First-principles data

## GdRh3B (Pm-3m)
GGA-PBE results
volume: 15.0 Å³ per atom
observed: volume = 14.64 Å³/atom (diffraction)

## Li₂DyErSe₄ (R3̄m)
r²SCAN+rVV10 results
remark: 4f moments left out
net magnetic moment: 0.00 μB per atom

## Ni₃Mn₂F₁₀ (C2/m)
GGA-PBE results
volume: 12.0 Å³ per atom

## LiV₃O₆ (Pnnm)
HSE results
band gap by HSE06: 0.35 eV

## sodium bismuth titanate (P4mm)
HSE results
theoretical band gap: 3.78 eV
observed: Bi0.5Na0.5TiO3 (rhombohedral perovskite, R3c): band gap = 3.3 eV

## NiScO₂ (R3̄m)
r²SCAN+U results
net magnetic moment: 0.00 μB per atom

## G-phase Nb₆Co₁₆Si₇
r²SCAN results
largest atomic moment: 1.23 μB
magnetisation: 0.00 T
size of the spin polarisation at Fermi level: 0.0 %
lead of parallel spins over the best other order: -19 meV per magnetic atom

## NaAgC₂ (P6̄m2)
r²SCAN results
formation energy: 0.40 eV per atom

## CoBe4Si (F-43m)
GGA-PBE results
net magnetic moment: 0.00 μB per atom

## ZrMoRu₂ (Fm3̄m)
r²SCAN results
density: 10.08 g/cm³
energy above competing phases: 271 meV/atom
cohesive energy: 6.08 eV/atom
states at Fermi level: 1.32 per eV per atom

## C14 Laves phase MgZn₂, compare: elements
RPBE results
band gap in RPBE: 0.00 eV
observed: band gap = 0 eV (metallic, no gap)

## lithium fluoride (P6̄m2)
HSE results
formation energy: -3.03 eV per atom
observed: LiF (Fm-3m): formation enthalpy = -617 kJ/mol (298 K)